Calculated properties

We ran DFT (r2SCAN) on AlAg5 (space group P4/mmm, tetragonal) (uniaxially strained by +1.5% along [100]) and found that its lowest optical phonon at the zone centre (negative if imaginary) is 56.69 cm⁻¹. We ran DFT-PBEsol on Al2SSe2 (space group Imm2, orthorhombic) and found that its formation energy is -0.9 eV/atom. When Cs2SF4Cl2 (space group I4/m, tetragonal) is calculated with hybrid DFT (HSE06), the theoretical smallest direct gap is 3.064 eV. When ilmenite-type TiNiO3 (uniaxially strained by +1.5% along [1-100]) is calculated with hybrid DFT (HSE06) (remark: not the ground state), the theoretical band gap is 4.1 eV. We ran hybrid DFT (HSE06) on InKSi2O6 (space group C2/c, monoclinic) (remark: doubtful) and found that its hole mass (harmonic mean over directions) is 2.663 m_e. When Ta2BaO6 (space group C2/m, monoclinic) is calculated with SevenNet-l3i5 (machine-learned potential), the shear modulus (Hill average) is 41.68 GPa, the Young's modulus (Hill average) is 108.2 GPa, the Poisson's ratio (Hill average) is 0.297, the longitudinal speed of sound in a polycrystal is 4.611 km/s, the transverse speed of sound in a polycrystal is 2.476 km/s and the elastic Debye temperature is 325.6 K. When GaCuSe2 (I-42d) is measured, the volume is 21.76 Å³/atom (293 K, diffraction). We ran PET-OMat-S (machine-learned potential) on chalcopyrite GaCuSe2 and found that its volume is 23 Å³/atom. We ran hybrid DFT (HSE06) on NbMg2N3 (space group C2/c, monoclinic) and found that its theoretical smallest direct gap is 3.031 eV. When wurtzite MgSe is calculated with PBEsol on HSE06 bands + spin-orbit coupling, the hole mobility at 300 K (in the basal plane) is 11.93 cm²/(V s), the hole mobility at 300 K (along c) is 29.50 cm²/(V s), the hole mobility at 300 K (along the stress) is 11.93 cm²/(V s) and the hole mobility at 300 K (across the stress, on average) is 20.71 cm²/(V s). When Pt2VSe4Te2 (space group C2/m, monoclinic) is calculated with hybrid DFT (HSE06) (remark: doubtful: it includes the strain energy of another functional's geometry), the formation energy is -0.5 eV/atom. When InTi2N (space group R3m, rhombohedral) is calculated with MACE-MPA-0 (machine-learned potential), the formation energy is -1.1 eV/atom. We ran hybrid DFT (HSE06) on ZnAg2F4 (space group I-4, tetragonal) and found that its theoretical smallest direct gap is 3.449 eV, its hole mass (harmonic mean over directions) is 5.484 m_e, its shear modulus (Hill average) is 2.79 GPa, its Young's modulus (Hill average) is 8.06 GPa, its elastic constant C11 is 26.35 GPa and its elastic constant C12 is 25.59 GPa. We ran DFT (r2SCAN) on ZrMgN2 (space group I4_1/amd, tetragonal) (biaxial ε∥ = -1%, (001) plane) and found that its volume is 11 Å³/atom. When Ga3AsN2 (space group Cmc2_1, orthorhombic) is calculated with hybrid DFT (HSE06) (remark: without LO-TO splitting), the highest zone-center phonon is 618 cm-1. We ran r²SCAN+SOC on V2ZrS3Se3 (space group P3m1, trigonal) and found that its density of states within about 0.2 eV of the Fermi level is 0.370 states/eV per atom, its largest spin moment on one atom is 1.358 μB and its largest orbital moment on one atom, in size is 0.023 μB. We ran hybrid DFT (HSE06) on Sr3AsP (space group P3m1, trigonal) (remark: doubtful: it relaxed to a cell whose proportions differ from the given one's by over 8%) and found that its highest zone-centre vibration of the computed cell is 237.7 cm⁻¹.